Calculated properties

LDA run on Sb3S4 (R-3m) finished: volume per atom = 23 A^3/atom
PBEsol run on InSb (Pmna), [001] axis strained uniaxially by -1.5% finished: volume per atom = 27 A^3/atom [experimental value: unstrained InSb (F-43m): volume = 33.98 Å³/atom (diffraction)]
MS-PBEl run on Ge3O4 (Pbam) finished: volume per atom = 13 A^3/atom
vdW-DF3-opt1 run on BaPtGe2 (R-3m) finished: volume per atom = 23 A^3/atom
r2SCAN run on Nb3ZrSi2Sn2 (P-6m2) finished: volume per atom = 20 A^3/atom
HSE06 run on In3AuAl3Ge2 (P-62m), (10-10) plane strained biaxially by +2.4% finished: volume per atom = 21 A^3/atom
r2SCAN run on Cs2TaSBr5 (I4mm) finished: volume per atom = 35 A^3/atom
PET-OMat-S (machine-learned potential) run on La2VNiO6 (R-3) (remark: not the ground state) finished: volume per atom = 12 A^3/atom
r²SCAN+D3(BJ)-ATM run on Nb2SnVS8 (Pmm2) finished: volume per atom = 20 A^3/atom
rev-vdW-DF2 run on Hf2SnS4Te2 (P3m1) finished: volume per atom = 25 A^3/atom
PBEsol run on hexagonal Y2O3 (P-3m1) finished: volume per atom = 13 A^3/atom [experimental value: Y2O3 (Ia-3): volume = 14.87 Å³/atom (diffraction)]
SevenNet-0+D3(BJ) (machine-learned potential) run on C32H26N2O4 (P-1) (remark: doubtful: it relaxed to a cell whose proportions differ from the given one's by over 8%) finished: volume per atom = 8 A^3/atom [experimental value: volume = 8.84 Å³/atom (150 K, diffraction)]